Compound  Space group  System  Method  Remark  Atomic volume [Å3/atom]  measured
Heusler TaCo2Al  -  -  r2SCAN  -  13.0  -
cubic TaAlAg4  F-43m  -  mBEEF  -  17.5  -
rhombohedral Mg3Al2Se6  R3  -  PET-OMat-S (machine-learned potential)  -  27.1  -
trigonal Y3PtZn2  P-3m1  -  PET-OMat-S (machine-learned potential)  -  22.2  -
tetragonal NaZn2GaO4  I-42m  -  MACE-MPA-0 (machine-learned potential)  -  12.9  -
cubic CdO  F-43m  at 12 GPa  PBEsol  -  14.9  CdO (Fm-3m) at ambient pressure: volume = 12.94 Å³/atom (diffraction)
tetragonal ZrRu2N3  P4/mmm  -  PET-OMat-S (machine-learned potential)  -  10.7  -
tetragonal MoCuAl2  P4/mmm  -  LDA  -  13.5  -
wurtzite InP  -  -  Vashishta (force field)  -  25.8  InP (F-43m): volume = 25.27 Å³/atom (diffraction)
AgAlO2  Pna21  -  HSE06  -  12.8  volume = 12.73 Å³/atom (diffraction)
tetragonal Tl2CaF4  I4/mmm  -  PBEsol  -  19.0  -
Na4InI5  Immm  -  vdW-DF3-opt1  -  34.4  -
rhombohedral PbSnO3  R-3  at 3 GPa  r2SCAN  -  15.7  PbSnO3 (Fd-3m) at ambient pressure: volume = 15.39 Å³/atom (diffraction)
monoclinic ordered In0.75Ga0.25Te0.25Se0.25S0.5  Pm  -  LDA  doubtful: it relaxed to a cell whose proportions differ from the given one's by over 8%  24.1  -
SiCl3  R-3  -  PET-OMAD-S+D3(BJ) (machine-learned potential)  -  27.1  -
Ca2C4N4Se3S  P1  -  HSE06  -  19.1  -
trigonal As2Se3  P-3m1  -  rVV10  -  24.6  As2Se3 (P21/c): volume = 25.93 Å³/atom (diffraction)
cubic MnIrCoGe  F-43m  at 12 GPa  SevenNet-0 (machine-learned potential)  -  12.5  -
Ba3GaO  Pm-3m  -  HSE06  -  32.2  -
hexagonal Sr5Mg  P-62m  -  PBEsol  -  46.0  -
orthorhombic ZrNb2C2  Immm  -  PBEsol  -  13.8  -
CaSnZnSb2  Cmc21  -  PET-MAD-S 1.6 (machine-learned potential)  doubtful: it relaxed to a cell whose proportions differ from the given one's by over 8%  28.0  -
tetragonal Cs3AuI2  I4/mmm  -  r2SCAN  -  56.0  -
triclinic SeOF2  P1  -  LDA  -  13.9  SeOF2 (Pca21): volume = 16.44 Å³/atom (diffraction)
rhombohedral CdHfN2  R-3m  biaxially strained by -0.8% in the (0001) plane  r2SCAN+SOC  -  12.5  -
orthorhombic GeAsSe  Pnna  uniaxial strain ∥ [010]: +1.5%  rVV10  -  26.8  unstrained GeAsSe (Pnna): volume = 24.94 Å³/atom (diffraction)
trigonal InSiTe3  P-31m  -  LDA  -  29.4  -
trigonal Ti2TaC3  P-3m1  -  LDA  -  10.1  -
triclinic YLu2ScO6  P1  -  PBEsol  -  13.4  -
monoclinic ordered AlP0.625Sb0.375  Pm  -  PET-OMAD-S (machine-learned potential)  -  23.3  -
Sr2CuO4  I4/mmm  -  PBEsol+D3(BJ)  -  12.6  -
Li2AlBSe4  I-4  -  LDA  -  19.7  -